Q: What does rigid-ion Morse (force field) give for Sr4SiGeO8 (Cmmm)?
A: The shear modulus (Hill average) is 55.94 GPa, the Young's modulus (Hill average) is 147.1 GPa, the highest zone-centre vibration of the computed cell is 853.5 cm⁻¹, the energy of mixing from Sr2SiO4 and Sr2GeO4 in the I4/mmm structure is -0.624 meV/atom, the Poisson's ratio (Hill average) is 0.315 and the longitudinal speed of sound in a polycrystal is 6.206 km/s.

Task: estimate the PET-OMat-S (machine-learned potential) result for La2LuNiAl3Ge2 (Amm2).
Answer: shear modulus (Hill average) 36.69 GPa, Young's modulus (Hill average) 94.65 GPa, highest zone-centre vibration of the computed cell 301.1 cm⁻¹, energy of mixing from Lu3NiAl3Ge2 and La3NiAl3Ge2 in the P-62m structure 7.000 meV/atom, Poisson's ratio (Hill average) 0.290 and longitudinal speed of sound in a polycrystal 4.380 km/s

Q: What does MACE-MPA-0 (machine-learned potential) give for Sn3TeSe3 (P21/m)?
A: The shear modulus (Hill average) is 13.17 GPa, the Young's modulus (Hill average) is 34.23 GPa, the Poisson's ratio (Hill average) is 0.299, the longitudinal speed of sound in a polycrystal is 2.869 km/s, the transverse speed of sound in a polycrystal is 1.535 km/s and the elastic Debye temperature is 163.2 K.

Task: estimate the r²SCAN result for CuHg2AlSe4 (I-4).
Answer: shear modulus (Hill average) 20.78 GPa, Young's modulus (Hill average) 55.80 GPa, elastic constant C11 77.25 GPa, elastic constant C12 51.57 GPa, elastic constant C13 50.48 GPa and elastic constant C33 72.45 GPa

Q: What does r²SCAN give for RbNaCdTe2 (Cccm)?
A: The shear modulus (Hill average) is 6.08 GPa, the Young's modulus (Hill average) is 16.11 GPa, the Poisson's ratio (Hill average) is 0.326, the longitudinal speed of sound in a polycrystal is 2.324 km/s, the transverse speed of sound in a polycrystal is 1.180 km/s and the elastic Debye temperature is 119.0 K.

Q: What does PET-OMat-S (machine-learned potential) give for Pt8PdAl2 (C2/m)?
A: The shear modulus (Hill average) is 58.34 GPa, the Young's modulus (Hill average) is 160.2 GPa, the Poisson's ratio (Hill average) is 0.373, the longitudinal speed of sound in a polycrystal is 4.112 km/s, the transverse speed of sound in a polycrystal is 1.850 km/s and the elastic Debye temperature is 250.5 K.

Task: estimate the MACE-MPA-0 (machine-learned potential) result for Sr3NiAl3Ge2 (P-62m).
Answer: shear modulus (Hill average) 27.41 GPa, Young's modulus (Hill average) 68.72 GPa, elastic constant C11 62.91 GPa, elastic constant C12 32.50 GPa, elastic constant C13 32.14 GPa and elastic constant C33 110.2 GPa

Measurements on YVO4 (I41/amd) find a Young's modulus of 133 GPa.
Q: What does PET-MAD-S 1.6 (machine-learned potential) give for scheelite-type YVO4 (I41/a)?
A: The shear modulus (Hill average) is 62.28 GPa, the Young's modulus (Hill average) is 163.9 GPa, the elastic constant C11 is 242.6 GPa, the elastic constant C12 is 124.0 GPa, the elastic constant C13 is 99.27 GPa and the elastic constant C33 is 213.4 GPa.

Q: What does HSE06+D3 give for TlCl3 (C2/m)?
A: The shear modulus (Hill average) is 4.96 GPa, the Young's modulus (Hill average) is 13.08 GPa and the Poisson's ratio (Hill average) is 0.320.

Measurements on KI (Fm-3m) find a shear modulus of 6.01 GPa (rock salt, single crystal, 298 K, Hill average of single-crystal constants, ultrasonic pulse), a Young's modulus of 14 GPa, a C11 of 27.4 GPa (single crystal), a C12 of 4.26 GPa (rock salt, single crystal), a C44 of 3.69 GPa (fcc, single crystal, 300 K, adiabatic, ultrasonic) and a Poisson's ratio of 0.265 (298.15 K).
Q: What does PET-OMAD-S (machine-learned potential) give for rock salt KI?
A: The shear modulus (Hill average) is 5.42 GPa, the Young's modulus (Hill average) is 14.16 GPa, the elastic constant C11 is 27.90 GPa, the elastic constant C12 is 4.41 GPa, the elastic constant C44 is 3.03 GPa and the Poisson's ratio (Hill average) is 0.307.

Task: estimate the PBEsol result for CsK2I3 (I4/mmm).
Answer: shear modulus (Hill average) 5.18 GPa, Young's modulus (Hill average) 13.45 GPa, elastic constant C11 17.61 GPa, elastic constant C12 12.40 GPa, elastic constant C13 3.11 GPa and elastic constant C33 27.13 GPa

Task: estimate the MACE-MPA-0 (machine-learned potential) result for Ba2Pb2Ta3NbO12 (I4mm).
Answer: shear modulus (Hill average) 62.30 GPa, Young's modulus (Hill average) 166.3 GPa, highest zone-centre vibration of the computed cell 613.7 cm⁻¹, energy of mixing from BaPbTa2O6 and BaPbNb2O6 in the P4/mmm structure -5.277 meV/atom, Poisson's ratio (Hill average) 0.335 and longitudinal speed of sound in a polycrystal 5.285 km/s